According to DFT (r2SCAN), trigonal Ti$_2$PtAuBN [P$\bar{3}$m1, no. 164] has a volume of 12.2 Å³ per atom. According to DFT (r2SCAN), Sr9Mg4Sb9 [Pbam] has a volume of 33.7 Å³ per atom. At the DFT (r2SCAN) level, the (1 1 0) surface of L21 Co$_2$MnSn shows an adsorption energy of O by r2SCAN of -0.77 eV. At the r2SCAN+rVV10 level, the (0001) surface of rhombohedral InSnNb$_2$S$_4$ [R$\bar{3}$m, no. 166] shows a work function of 6.13 eV. According to r2SCAN+rVV10, rhombohedral BiGe$_{16}$Te$_{15}$ [R$\bar{3}$m, no. 166] has a volume of 28.8 Å³ per atom. According to DFT (r2SCAN), a neutral missing Cu atom in monoclinic CuAl$_2$Sn$_2$As$_5$ [C2, no. 5] has a change of the net moment by a vacancy of 0.00 μB. At the r2SCAN+rVV10 level, monoclinic Ag$_2$In$_2$Te$_3$S [C2, no. 5] shows a formation energy of -0.37 eV per atom. According to DFT (r2SCAN), tetragonal VNi$_{12}$CuZn$_2$ [P4/mmm, no. 123] (remark: the magnetic order is undecided) has a magnetic moment of 0.28 μB per atom. According to DFT (r2SCAN), rhombohedral Hf$_2$MoAl$_3$ [R$\bar{3}$m, no. 166] has a resistivity at 300 K of a square wire 8 nm wide in r2SCAN of 32.6 μΩ cm. At the DFT (r2SCAN) level, the (11-24) surface of LaNiSnH2 [P63/mmc] (no spin) shows a surface energy of 1.11 J/m². According to hybrid DFT (HSE06), triclinic Ga(OH)$_2$F [P$\bar{1}$, no. 2] has a calculated band gap of 5.93 eV. At the r2SCAN+U level, a neutral O vacancy in Bi4W2TeO15 [P1] shows a change of the net moment by a vacancy of 0.00 μB. At the hybrid DFT (HSE06) level, monoclinic HgVO$_2$(PO$_4$) [P2$_1$/c, no. 14] shows a calculated least direct gap of 4.87 eV, a density of 4.24 g/cm³ and an energy above competing phases of 10 meV/atom. At the DFT (r2SCAN) level, the (012) surface of SrCaBiTaO6 [P21] shows a surface energy of 1.02 J/m². According to r2SCAN+U, orthorhombic SrCu$_2$O$_3$ [Cmmm, no. 65] has a largest atomic moment of 0.59 μB, a magnetisation of 0.00 T and a lead of parallel spins over the best other order of -167 meV per magnetic atom. According to r2SCAN+rVV10, tetragonal CaSnTe$_2$ [I4$_1$/amd, no. 141] has a density of 5.33 g/cm³, an energy above competing phases of 23 meV/atom and a cohesive energy of 3.73 eV/atom. According to DFT (r2SCAN), orthorhombic GdLu$_2$H$_3$O$_3$ [Pnma, no. 62] has a formation energy of -2.44 eV per atom. According to the study of a defect in DD-RSH-CAM (with r2SCAN+rVV10's lattice and size correction), a missing O atom in monoclinic HgPdO$_2$ [P2$_1$/c, no. 14] has a defect's acceptor level by DD-RSH-CAM, above the valence-band top of 2.08 eV and a distance of the anion vacancy's deepest level from a band edge, by DD-RSH-CAM of 0.82 eV. At the DFT (r2SCAN) level, monoclinic HgIr$_2$Se$_4$ [P2/m, no. 10] shows a bulk modulus of 40 GPa. According to r2SCAN+rVV10, tetragonal NaLiMgSnSe$_4$ [I$\bar{4}$, no. 82] has a density of 3.77 g/cm³, an energy above competing phases of 22 meV/atom and a cohesive energy of 3.42 eV/atom. According to r2SCAN+U+rVV10, the (0 1 0) surface of monoclinic BiCuO$_2$ [C2/c, no. 15] has an ionization energy of 4.25 eV. At the DFT (PBEsol) level, tetragonal Ti$_5$Ge$_3$ [I4/mcm, no. 140] shows a formation energy of -0.73 eV per atom. Experimentally, Ti5Ge3 (P63/mcm) has a formation enthalpy of -0.7234 eV/atom (powder, 298 K, Knudsen effusion mass spectrometry). According to DFT (r2SCAN), orthorhombic Co$_2$Ni [Pnma, no. 62] has a density of 9.19 g/cm³, an energy above competing phases of 22 meV/atom, a cohesive energy of 4.67 eV/atom and a states at Fermi level of 0.83 per eV per atom. According to DFT (r2SCAN), the (0 0 1) surface of ThCr2Si2-type LuIr$_2$Si$_2$ [I4/mmm, no. 139] (another cut) has a work function of 2.87 eV.